Simulation summary

When BiInSe2Te (space group R3m) is calculated with PBE+D3(BJ), the hole conductivity effective mass (directional harmonic mean) is 0.289 m₀. We ran DFT (PBE) on Sc5Ga2N7 (space group R-3m) (+1.5% biaxial (0001) strain at constant perpendicular cell length) and found that its hole conductivity effective mass (directional harmonic mean) is 0.622 m₀, its E(ε) − E(0) is 7.378 meV/atom and its mean in-plane stress σ_∥ (positive = tensile) is 7.191 GPa. When α-Si3N4 (space group P31c) (shear strain of +1.8% between the [0001] and [1-100] directions) is calculated with DFT (PBEsol) (remark: doubtful), the hole conductivity effective mass (directional harmonic mean) is 1.383 m₀. We ran GLLB-SC on a free-standing 2D crystal of InGe2SbS5 and found that its hole conductivity effective mass (directional harmonic mean) is 0.730 m₀. When H2TeO4 (space group P2_12_12_1) (-2.25% equibiaxial strain in (001)) is calculated with rev-vdW-DF2 (remark: doubtful), the hole conductivity effective mass (directional harmonic mean) is 5.414 m₀. When cubic SrTiO3 (space group Pm-3m) (+2% biaxial strain in the (001) plane) is calculated with DFT (PBE) (remark: doubtful), the hole conductivity effective mass (directional harmonic mean) is 1.220 m₀. When a sheet of CdInAlO4 is calculated with DFT (PBE) (remark: doubtful: the gap is so narrow that the bands may be inverted), the hole conductivity effective mass (directional harmonic mean) is 0.590 m₀. We ran DFT-LDA on GaBN2 (space group R3m) (at 10 GPa) and found that its hole conductivity effective mass (directional harmonic mean) is 0.620 m₀. When MgPbSSe (space group R3m) is calculated with DFT (PBE), the hole conductivity effective mass (directional harmonic mean) is 0.300 m₀, the G_VRH is 29.82 GPa, the VRH-averaged elastic modulus E is 76.08 GPa, the elastic modulus C11 is 90.78 GPa and the elastic modulus C12 is 37.12 GPa. We ran DFT (PBE) on SnSi5C6 (space group P3m1) and found that its hole conductivity effective mass (directional harmonic mean) is 0.610 m₀. We ran DFT (PBEsol) on Na5Cl4Br (space group I4/mmm) (remark: doubtful) and found that its hole conductivity effective mass (directional harmonic mean) is 1.476 m₀. We ran PBE+D3(BJ) on SbAsF6 (space group Pm) (shear strain of +3.6% between the [100] and [010] directions) and found that its hole conductivity effective mass (directional harmonic mean) is 2.111 m₀, its E(ε) − E(0) is 0.295 meV/atom and its shear stress τ is 0.299 GPa. We ran DFT (PBEsol) on InNbO4 (space group P-4m2) and found that its hole conductivity effective mass (directional harmonic mean) is 1.555 m₀. When MgZnSSe (space group P3m1) is calculated with GLLB-SC, the hole conductivity effective mass (directional harmonic mean) is 0.404 m₀. When CdMnTe2 (space group Cm) (+0.75% equibiaxial strain in (001)) is calculated with DFT (PBEsol) (remark: doubtful), the hole conductivity effective mass (directional harmonic mean) is 0.369 m₀. When H4MnO2Br2 (space group C2/m) (+3% uniaxial strain along [010], other dimensions held) is calculated with r2SCAN+rVV10 (remark: not the ground state), the hole conductivity effective mass (directional harmonic mean) is 1.508 m₀ and the maximum atom-resolved spin moment is 4.544 μ_B. When a free-standing 2D crystal of Mo3Se5Te is calculated with DFT (PBEsol), the hole conductivity effective mass (directional harmonic mean) is 0.685 m₀. When TiSiO4 (space group F-43m) is calculated with r2SCAN meta-GGA (remark: doubtful), the hole conductivity effective mass (directional harmonic mean) is 1.657 m₀. When InGa3N4 (space group P3m1) is calculated with PBE+D3(BJ), the hole conductivity effective mass (directional harmonic mean) is 0.408 m₀. We ran AM05 on Cu2GaInO4 (space group P-3m1) (remark: doubtful) and found that its hole conductivity effective mass (directional harmonic mean) is 3.175 m₀. We ran DFT (PBEsol) on Ga5P2AsSb2 (space group Cm) (-4.5% uniaxial strain along [001], other dimensions held) (remark: doubtful: the gap is so narrow that the bands may be inverted) and found that its hole conductivity effective mass (directional harmonic mean) is 0.244 m₀. We ran DFT (PBEsol) on NbVO5 (space group Cm) (-1.2% equibiaxial strain in (001)) (remark: doubtful) and found that its hole conductivity effective mass (directional harmonic mean) is 2.080 m₀. When SrMg2N2 (space group P4mm) (-0.5% uniaxial strain along [100]) is calculated with AM05, the hole conductivity effective mass (directional harmonic mean) is 1.128 m₀, the E(ε) − E(0) is 0.206 meV/atom and the uniaxial stress (tension positive) is -0.829 GPa. When B2NP (space group P3m1) is calculated with r2SCAN meta-GGA, the hole conductivity effective mass (directional harmonic mean) is 0.311 m₀. When Sc2InAl2N5 (space group R3m) (R3m order with 12% unlike pairs) is calculated with vdW-DF-cx, the hole conductivity effective mass (directional harmonic mean) is 0.751 m₀. When Zn2GeSe3 (space group P3m1) is calculated with DFT-LDA, the hole conductivity effective mass (directional harmonic mean) is 0.457 m₀. When GaVO4 (space group I-4m2) is calculated with DFT (PBE), the hole conductivity effective mass (directional harmonic mean) is 5.601 m₀. We ran r2SCAN meta-GGA on antifluorite Mg2Sn (at 4.5 GPa) and found that its hole conductivity effective mass (directional harmonic mean) is 0.198 m₀ and its melting temperature is 1021 K. Experiment gives Mg2Sn (Fm-3m) at ambient pressure a hole mass of 1.3 m_e (density-of-states mass) and a melting point of 780 °C, or 1053 K. We ran DFT (PBE) on a sheet of WMoS4 (+1.5% biaxial strain in its plane) and found that its hole conductivity effective mass (directional harmonic mean) is 1.791 m₀, its E(ε) − E(0) is 6.837 meV/atom and its mean in-plane 2D stress (positive = tensile) is 2.394 N/m. When Cs2Pb2ClBr5 (space group Fmm2) (-0.8% biaxial strain in the (010) plane) is calculated with DFT-LDA, the hole conductivity effective mass (directional harmonic mean) is 0.214 m₀, the E(ε) − E(0) is 0.714 meV/atom and the mean in-plane stress σ_∥ (positive = tensile) is -0.403 GPa. When BaAlBO3F2 (space group P-62c) is calculated with DFT (PBEsol) (remark: doubtful), the hole conductivity effective mass (directional harmonic mean) is 4.375 m₀. When PtP2SnSe6 (space group C2) (+1% uniaxial strain along [001]) is calculated with rev-vdW-DF2, the hole conductivity effective mass (directional harmonic mean) is 2.154 m₀, the E(ε) − E(0) is 0.160 meV/atom and the uniaxial stress (tension positive) is 0.238 GPa.